Simulation summary

1. PtS2, sheet: PW91 (remark: without LO-TO splitting) highest zone-center phonon 329 cm⁻¹
2. ZrTiSe4 (P2/m), +1.5% biaxial strain in the (100) plane: r2SCAN+D3(BJ) volume 24 Å³ per atom; vs measured: unstrained ZrTiSe4 (P2/m): volume = 23.13 Å³/atom (diffraction)
3. TiSiC2 (P3m1): PET-OMat-S (machine-learned potential) elastic constant C44 47.14 GPa, Poisson's ratio (Hill average) 0.305, longitudinal speed of sound in a polycrystal 8.946 km/s, transverse speed of sound in a polycrystal 4.742 km/s, elastic Debye temperature 691.9 K
4. WMo3S8 (Imm2): r2SCAN+rVV10 (remark: doubtful) electron effective mass 0.56 electron masses
5. GdGa (Cmcm), -0.5% biaxial strain in the (001) plane: PBEsol magnetic moment 3.8 μB per atom
6. indium(II) telluride (P6_3/mmc), +1.6% uniaxial strain along [11-20]: LDA volume 34 Å³ per atom; vs measured: unstrained InTe (Fm-3m): volume = 29.22 Å³/atom (diffraction)
7. titanium orthosilicate (I4_1md): rigid-ion Morse (force field) lowest optical phonon at the zone centre (negative if imaginary) -50.99 cm⁻¹
8. MgZnO2 (P3m1), at 5 GPa: r2SCAN calculated smallest direct gap 2.423 eV; vs measured: MgZnO2 (alloy, P63mc): band gap = 4.5 eV (film)
9. Ga3PAs2 (P3m1), P3m1 order with 33% unlike pairs: RPBE (remark: doubtful: it includes the strain energy of another functional's geometry) energy relative to the P63mc order -0.015 meV/atom
10. beta1-trinickel silicide: WC lowest optical phonon at the zone centre (negative if imaginary) 201.3 cm⁻¹
11. YNbCoAu (Amm2), at 12 GPa: LDA (VWN) (remark: doubtful: the average over energy may be far from the value at the Fermi level itself, and can even change the other way) density of states within about 0.2 eV of the Fermi level 0.546 states/eV per atom
12. titanium(IV) oxide (Fm-3m), on the lattice of ZrO2: PBEsol electron effective mass 0.89 electron masses; vs measured: unstrained TiO2 (anatase, I41/amd): electron mass = 1 m_e (smallest effective mass, slightly oxygen-deficient)
13. GeSSe (P3m1): optB88-vdW shear modulus (Hill average) 18.44 GPa, Young's modulus (Hill average) 47.41 GPa, elastic constant C11 113.7 GPa, elastic constant C12 40.74 GPa, elastic constant C13 18.37 GPa, elastic constant C33 29.82 GPa
14. MgZn4O5 (C2/m), +2.25% uniaxial strain along [001]: PBEsol (remark: doubtful) hole mass (harmonic mean over directions) 0.880 m_e
15. Mn2FePd3 (Cmmm), +1.8% shear strain between [100] and [001]: LAK magnetic moment 2.0 μB per atom
16. Hf3Ge (Pm-3n), on the lattice of Nb3Ge: PET-OMat-S (machine-learned potential) shear modulus (Hill average) 77.55 GPa, Young's modulus (Hill average) 205.7 GPa, elastic constant C11 356.8 GPa, elastic constant C12 117.1 GPa, elastic constant C44 57.52 GPa, Poisson's ratio (Hill average) 0.326
17. Be3VO4 (Pm-3m): PBEsol volume 7 Å³ per atom
18. ThCr2Si2-type SrPd2Sb2, +1.5% biaxial strain in the (001) plane, other dimensions held: r2SCAN density of states within about 0.2 eV of the Fermi level 0.364 states/eV per atom
19. w-boron nitride, +2.4% biaxial strain in the (0001) plane: PBE strain normal to the (0001) plane -0.272 %
20. zinc-blende CdS (F-43m): PET-OMat-S (machine-learned potential) shear modulus (Hill average) 18.39 GPa, Young's modulus (Hill average) 49.50 GPa, elastic constant C11 67.71 GPa, elastic constant C12 46.44 GPa, elastic constant C44 26.53 GPa, Poisson's ratio (Hill average) 0.346; vs measured: CdS (P63mc): shear modulus = 15 GPa, Young's modulus = 45 GPa, Poisson's ratio = 0.364 (isotropic average of measured elastic constants)
21. Pb2HfTiO6 (P4/mmm): WC electron effective mass 0.73 electron masses
22. MnFe (P4/mmm), +1.6% uniaxial strain along [001]: MACE-MPA-0 (machine-learned potential) (remark: without LO-TO splitting) highest zone-center phonon 132 cm⁻¹
23. Mn2CoAuGe2 (P-6m2): PBEsol (remark: not the ground state) density of states within about 0.2 eV of the Fermi level 0.805 states/eV per atom, spin polarisation near the Fermi level -14.46 %, largest spin moment on one atom 2.912 μB
24. KTlCl2 (P-3m1), on the lattice of KTlBr2: PBEsol (remark: without LO-TO splitting) highest zone-center phonon 132 cm⁻¹